Q: What does GGA-PBE give for Heusler MnRh$_2$Ge [Fm$\bar{3}$m]?
A: The calculated density is 9.877 g/cc, the mean NN distance is 2.631 Å, the cell parameter a is 6.075 Å and the mean distance between the rhodium site and the 8 closest atoms is 2.631 Å.
As measured, MnRh2Ge (Fm-3m) has a = 5.993 Å (L21, 298 K).

Q: What does HSE06@PBE give for In$_2$GeSiO$_7$ [Cm] ((001) in-plane biaxial strain of +1.2%)?
A: The calculated bandgap is 4.15 eV.

Task: estimate the HSE06@PBE result for SrCd$_3$F$_8$ (strontium cadmium fluoride) [Pm$\bar{3}$m] (under an applied pressure of 6 GPa).
Answer: calculated min. direct gap 5.837 eV

Q: What does GGA-PBE give for layered perovskite Sr$_2$MoO$_4$ [I4/mmm] ((100) in-plane biaxial strain of -1.6%)?
A: The density of states within about 0.2 eV of the Fermi energy is 0.365 states/eV per atom.

Task: estimate the r²SCAN result for intermetallic TiTa [P$\bar{3}$m1].
Answer: atomic volume 17.9 Å^3/atom

Task: estimate the SCAN result for CdPbAs$_2$ (cadmium lead arsenide) [P$\bar{4}$m2].
Answer: calculated bandgap 0.00 eV

Task: estimate the r2SCANh result for BN [Fmm2].
Answer: calculated min. direct gap 5.879 eV
In the lab, BN (hexagonal layered, P63/mmc) shows a smallest direct gap of 6.36 eV (film, 300 K, photocurrent excitation spectroscopy).

Q: What does PET-OMat-S (machine-learned potential) give for CuI [Fm-3m] (remark: doubtful: it includes the strain energy of another functional's geometry)?
A: The energy relative to wurtzite is 223.3 meV atom⁻¹.

Task: estimate the r²SCAN result for a sheet of WMoS2Se2.
Answer: calculated min. direct gap 1.878 eV

Q: What does vdW-DF-C09 give for SnGe$_2$SiO$_8$ [Imm2] (under an applied pressure of 8 GPa)?
A: The conduction-band effective mass is 0.27 m_e.

Task: estimate the DFT-LDA result for intermetallic PtZnAl$_4$ [I422].
Answer: heat of formation -0.40 eV/atom

Task: estimate the GGA-PBEsol result for Ga$_4$Al$_2$N$_3$P$_3$ [P3m1] (remark: doubtful).
Answer: Hill-averaged shear modulus G$_H$ 60.67 GPa, Young's modulus E in the Hill approximation 154.7 GPa, C11 196.5 GPa, C12 61.63 GPa, C13 70.07 GPa and C33 238.1 GPa

Q: What does optB88-vdW give for tantalum monophosphide [P$\bar{6}$m2]?
A: The density of states within about 0.2 eV of the Fermi energy is 0.155 states/eV per atom and the avg. Fermi velocity v$_F$ is 3.954 10⁵ m/s.

Q: What does DFT-LDA give for CrTi$_4$NbN$_6$ (chromium titanium niobium nitride) [P$\bar{3}$m1]?
A: The density of states within about 0.4 eV of the Fermi energy is 0.481 states/eV per atom, the degree of spin polarisation around E$_F$ is 8.81 % and the maximum local spin moment is 1.801 Bohr magnetons.

Q: What does GGA-PBE give for Cd$_8$Se$_2$Te$_3$S$_3$ [Pm]?
A: The conduction-band effective mass is 0.06 m_e.

Task: estimate the DFT-LDA result for YIn$_3$N$_4$ (yttrium indium nitride) [Cmmm] (remark: doubtful: it includes the strain energy of another functional's geometry).
Answer: heat of formation -0.55 eV/atom